With PET-OMat-S (machine-learned potential), we obtain for BaSrCr2O6 [Fm-3m] (+3% biaxial strain in the (001) plane) an atomic volume of 12.5 Å³/atom.

With rev-vdW-DF2, we obtain for monoclinic CoPS3 (cobalt thiophosphate) [C2/m] an atomic volume of 17.3 Å³/atom.

Calculations on trigonal HfZr3V2N6 [P-3m1] with MACE-MPA-0 (machine-learned potential) yield an atomic volume of 11.3 Å³/atom.

With MACE-MPA-0 (machine-learned potential), we obtain for K2La2Sb2O [Imm2] an atomic volume of 30.2 Å³/atom.

With PET-OMat-S (machine-learned potential), we obtain for hexagonal W2MoC3 [P-6m2] (uniaxially strained by +2% along [11-20]) an atomic volume of 10.6 Å³/atom.

With CHGNet 0.3.0 (machine-learned potential), we obtain for hexagonal ScFeGe [P-62m] (uniaxially strained by -0.8% along [0001]) an atomic volume of 15.9 Å³/atom.

With r2SCAN+rVV10, we obtain for triclinic Re2Se4Cl5 [P1] an atomic volume of 27.2 Å³/atom.

With DFT-PBEsol, we obtain for trigonal Pt6GeSi2 [P31m] (P = 2 GPa) an atomic volume of 14.6 Å³/atom.

With MACE-MPA-0 (machine-learned potential), we obtain for PbSi2C2Sn [P3m1] an atomic volume of 18.1 Å³/atom.

With EAM (force field), we obtain for hcp elemental iron [P63/mmc] (uniaxially strained by +3% along [11-20]) (remark: doubtful) an atomic volume of 11.5 Å³/atom. In experiments on unstrained Fe (Im-3m), the volume is 11.64 Å³/atom (10 K, diffraction).

With DFT-PBEsol, we obtain for stannite Cu2CdSiTe4 [I-42m] (+2.4% uniaxial strain along [110]) an atomic volume of 27.7 Å³/atom.

Calculations on tetragonal AuBr (aurous bromide) [P42/ncm] with PBE+D3(BJ) yield an atomic volume of 27.3 Å³/atom. In the lab, AuBr (P42/ncm) shows a volume of 28.02 Å³/atom (diffraction).

Calculations on tetragonal MgSnO3 (magnesium metastannate) [I4/mcm] with DFT-PBE yield an atomic volume of 12.2 Å³/atom.

With DFT-r2SCAN, we obtain for Pb2SnTiO6 [I4mm] an atomic volume of 13.0 Å³/atom.

Calculations on trigonal Al3PAs2 [P3m1] (uniaxially strained by -1% along [11-20]) with GFN1-xTB (tight binding) yield an atomic volume of 21.4 Å³/atom.

Calculations on monoclinic HgZn5Te6 [Cm] (biaxially strained by -3% in the (100) plane) with DFT-r2SCAN yield an atomic volume of 28.4 Å³/atom.